At the the RPA on formation and cohesion (on r2SCAN's orbitals) level, Mg2SnN [No. 194] (remark: from white Sn) shows a random-phase-approximation (RPA) formation energy of -0.584 eV atom⁻¹.
According to DFT (r2SCAN), MnSn [P4/nmm] has a G of 33 GPa and a Young's modulus of 82 GPa.
At the DFT (PBEsol) level, Ag2CuAsSe4 [I-4] shows a volume of 23.6 A^3/atom.
At the r2SCAN+rVV10 level, a HgBiAs(010) slab [No. 12] shows a work function φ of 4.07 eV.
At the r2SCAN+DMFT at 600 K with a fixed double counting, paramagnetic level, Fe5AlSi4 [P4/mmm] shows an E_g (DMFT, paramagnetic) of 0.0 eV, a DMFT quasiparticle mass enhancement m*/m_b of 1.20, a Sommerfeld coefficient γ per formula unit from DMFT of 4.3 mJ/(mol K²), a max. local √⟨m_z²⟩ (DMFT) of 1.52 Bohr magnetons and a largest long-lived local moment along one axis in paramagnetic DMFT of 0.01 Bohr magnetons.
Measurements on CaCrF5 (C2/c) find a volume of 14.11 Å³/atom (diffraction). According to r2SCANh, CaCrF5 [C2/c] has a volume of 14.0 A^3/atom.
At the DFT (r2SCAN) level, NdRhIn2 [No. 63] shows a G of 29 GPa and a Young's modulus of 79 GPa.
At the hybrid DFT (HSE06) level, NbV3O8 [No. 8] shows a calculated electronic band gap of 2.37 eV.